Calculated properties

PET-OMAD-S (machine-learned potential) gives ZrSi₅N₈ (I4̄, tetragonal) a volume of 10.6 Å³ per atom.
PET-OMat-S (machine-learned potential) gives argutite (GeO₂) a volume of 9.8 Å³ per atom. Measurements on it find a volume of 9.22 Å³/atom (diffraction).
GFN1-xTB (tight binding) predicts that SnSi3CGe3 (Cm) (-2.25% biaxial strain in the (001) plane) has a volume of 19.7 Å³ per atom.
rVV10 gives Pb₂BiTaO₆ (Pmm2, orthorhombic) a volume of 17.3 Å³ per atom.
PBEsol predicts that trigonal Te (P3₂21, trigonal) has a volume of 31.7 Å³ per atom. When it is measured, the volume is 33.77 Å³/atom (diffraction).
PET-OMAD-S (machine-learned potential) predicts that CdZnO₂ (P3m1, trigonal) (at 5 GPa) has a volume of 13.3 Å³ per atom.
PET-MAD-S 1.6 (machine-learned potential) predicts that In₂AsSb (P4̄m2, tetragonal) has a volume of 25.3 Å³ per atom.
AM05 predicts that 6H-SiC (P63mc) (at 12 GPa, started as P63mc (form 2)) has a volume of 9.9 Å³ per atom. As measured, SiC (6-layer polytype, P63mc) at ambient pressure has a volume of 10.36 Å³/atom (diffraction).
PET-OMat-S (machine-learned potential) gives Sr₂SnTiO₆ (Fm3̄m, cubic) a volume of 13.1 Å³ per atom.
PBE gives Ag₃Cu₃Sn₂ (Pmm2, orthorhombic) (-0.75% biaxial strain in the (100) plane) a volume of 17.0 Å³ per atom.
SevenNet-l3i5 (machine-learned potential) predicts that CdTeO₄ (F4̄3m, cubic) (at 1.5 GPa) has a volume of 31.9 Å³ per atom.
WC predicts that SnGe (P63mc) has a volume of 29.1 Å³ per atom.